DFT-HSE06 gives CaMgS₂ (space group #123) a volume per atom of 21 Å³ per atom.
DFT-PBEsol predicts that CaRhO6Br (space group P312) (remark: doubtful) has an ε_s of 21.
MS1 predicts that AgScSiSe₄ (space group #82) has a volume per atom of 27 Å³ per atom.
BLYP gives Ti₂CoAl₃ (space group #123) a volume per atom of 15 Å³ per atom.
TASK predicts that BeMgSe₂ (space group #115) has a hole effective mass (harmonic mean over directions) of 0.576 m_e.
DFT-r2SCAN predicts that VS (vanadium(II) sulfide) (space group #187) has a bulk modulus B_0 of 177 GPa.
AK13 predicts that In4Al3P4Sb3 (space group R3m) has a CBM effective mass of 0.16 m_e.
PET-MAD-S 1.6 (machine-learned potential) predicts that Ti₃GaC₂ (space group #194) has an enthalpy of formation of -1.0 eV/atom.
DFT-HSE06 predicts that Na₂TiSe₃ (space group #44) has a calculated minimum direct energy gap of 2.735 eV.
optB88-vdW predicts that AlRh2Ni (space group P4/mmm) has a calculated E_g of 0.0 eV.
DFT-r2SCAN gives HgCd₂S₃ (space group #119) (remark: without LO-TO splitting) a highest optical phonon frequency at Γ of 283 1/cm.
mBEEF gives Sr₃BaS₄ (space group #221) an enthalpy of formation of -2.4 eV/atom.
CAM-B3LYP gives RbAuF₆ (space group #166) a bulk modulus B_0 of 16 GPa.
DFT-r2SCAN gives Ba₂NCl (space group #166) an enthalpy of formation of -1.6 eV/atom.
rev-vdW-DF2+SOC gives TiGe (space group P-6m2) (on the lattice of SnGe) a density of states within about 0.2 eV of the Fermi energy of 0.983 states/eV per atom, a highest spin magnetic moment among all atomic sites of 0.538 Bohr magnetons and a maximum on-site orbital magnetic moment (absolute value) of 0.018 Bohr magnetons.
DFT-HSE06 predicts that V₃Al (space group #123) ((100) biaxial strain, ε = -0.8%) has a volume per atom of 13 Å³ per atom.
Experiment gives GeI2 (P-3m1) a band gap of 2.59 eV (optical measurement). DFT-HSE06 gives 1T-germanium(II) iodide a calculated E_g of 2.6 eV.
DFT-HSE06 gives C3Si5 (space group I-42m) a volume per atom of 12 Å³ per atom.
DFT-r2SCAN gives AgInSe₂O₈ (space group #12) (remark: doubtful) a hole effective mass (harmonic mean over directions) of 3.275 m_e.
DFT-HSE06 predicts that GaAl₃N₃As (space group #8) (at a pressure of 8 GPa) has a volume per atom of 13 Å³ per atom.
DFT-r2SCAN predicts that Y2CuZn (space group P4/mmm) (remark: without LO-TO splitting) has a highest optical phonon frequency at Γ of 155 1/cm.
PET-OMAD-S (machine-learned potential) gives W₃Al (space group #223) (remark: without LO-TO splitting) a highest optical phonon frequency at Γ of 337 1/cm.
DFT-PBEsol gives In3Ga2Al2Sb7 (space group I-4m2) (remark: without LO-TO splitting) a highest optical phonon frequency at Γ of 316 1/cm.
In experiments on unstrained BaAl2O4 (P6322), the volume is 14.88 Å³/atom (diffraction). DFT-r2SCAN gives BaAl₂O₄ (barium aluminum oxide) (space group #5) (-1.2% [001] uniaxial strain) (remark: doubtful) a volume per atom of 15 Å³ per atom.